Calculated properties

Formula & Symmetry & Case & Functional & Remark & Result & measured \\
\hline
WTiMoS6 & - & sheet, -1% uniaxial strain in its plane, at right angles to a shortest lattice vector & PBE & - & valence band maximum below the vacuum level 6.12 eV & - \\
tetragonal perovskite SrZrO$_{3}$ & - & - & r²SCAN & doubtful: it includes the strain energy of another functional's geometry & ΔE relative to Pm-3m -40.43 meV/atom & - \\
TaIrO4 & Cmmm & - & r²SCAN & - & N(E) within ~0.2 eV of E$_{F}$ 0.153 states/eV per atom; Voigt–Reuss–Hill shear modulus 59.61 GPa; Young's modulus E in the Hill approximation 166.7 GPa; Hill-averaged Poisson ratio 0.398; longitudinal acoustic velocity (polycrystalline average) 5.731 km/s; polycrystalline transverse sound velocity 2.358 km/s & - \\
MgZnCd2O4 & Cmc21 & -1.2% biaxial strain in the (010) plane & PBEsol & - & volume 13.8 Å^3/atom & - \\
rhombohedral Fe$_{3}$Mn & R-3m, #166 & - & LDA & - & magnetic moment 1.61 μB per atom & - \\
orthorhombic HfTaCo$_{6}$Al$_{4}$ & Pmm2, #25 & - & r²SCAN & - & magnetic moment 0.29 μB per atom & - \\
In3GaSe4 & I-42m & - & PBEsol & - & min. optical phonon freq. at Γ (imag. as negative) -26.87 cm^-1 & - \\
FeCo2Si & Fm-3m & - & PBE & - & magnetic moment 1.37 μB per atom & saturation moment per atom 1.48 μB (1.8 K, SQUID magnetometry) \\